With DFT-PBE, we obtain for Mg4CoPt4Sn6 (No. 160) a lattice constant a of 4.474 Å and a lattice constant c of 55.16 Å.
With PET-OMat-S (machine-learned potential), we obtain for B2NP (No. 156) a bulk modulus of 210 GPa.
Calculations on Ba3Ti2SnO9 (Cmmm) with DFT-PBEsol yield a formation energy of -2.9 eV/atom.
With DFT-PBEsol, we obtain for W3Mo (No. 10) (-1.5% [100] uniaxial strain) a longest distance from W to its first shell of neighbours of 2.735 Å and a mean transverse strain of 0.468 %.
Calculations on a 2D form of SnTe with DFT (LDA) yield an ionization potential of 4.1 eV.
With DFT-PBE, we obtain for Al2CS (No. 160) (-3.6% equibiaxial strain in (0001), other strain components zero) a lowest optical phonon at the zone centre (negative if imaginary) of 138.4 cm⁻¹ and a mean electronic relative permittivity of 7.092.
Calculations on Na3MnCPO7 (No. 11) (uniaxially strained by +1.6% along [010], zero transverse strain) with mBJ yield a magnetic moment of 0.4 μB/atom.
Calculations on CaBi2Pb (No. 123) with PET-OMat-S (machine-learned potential) (remark: without LO-TO splitting) yield a highest zone-center phonon of 133 cm-1.
With HSE06@PBE, we obtain for rutile HfO2 (No. 136) (+1% biaxial strain parallel to (001)) a theoretical smallest direct gap of 5.669 eV. Experiment gives unstrained HfO2 (phase not stated) a smallest direct gap of 5.9 eV.
Calculations on Cd2ZrSnO6 (No. 123) with DFT-PBEsol yield a volume of 13 Å³/atom.
With PET-MAD-S 1.6+D3(BJ) (machine-learned potential), we obtain for SnMoS4 (No. 187) (+1.5% equibiaxial strain in (0001), other strain components zero) an energy relative to the unstrained cell of 7.018 meV/atom and a mean in-plane stress, positive in tension of 3.630 GPa.
With vdW-DF, we obtain for fluorite-type SiO2 (No. 225) a volume of 8 Å³/atom. In experiments on SiO2 (P3121), the volume is 12.56 Å³/atom (diffraction).
With PBE+D3(BJ), we obtain for ZrSiTe (P4/nmm) (+1% biaxial strain in the (100) plane) an energy relative to the unstrained cell of 2.155 meV/atom and a mean in-plane stress, positive in tension of 1.675 GPa.
Calculations on Nb3Mo3Al2 (R32) (-2% biaxial strain in the (0001) plane) with DFT-PBE yield a volume of 16 Å³/atom.
Calculations on PtNi2 (No. 71) with DFT-PBE yield a density of states within about 0.2 eV of the Fermi level of 1.422 states/eV per atom, a mean Fermi velocity of 2.779 10⁵ m/s, a spin polarisation near the Fermi level of -70.31 % and a largest spin moment on one atom of 0.742 μB.
With PET-OMat-S (machine-learned potential), we obtain for HfVSe4 (No. 65) (remark: without LO-TO splitting) a highest zone-center phonon of 267 cm-1.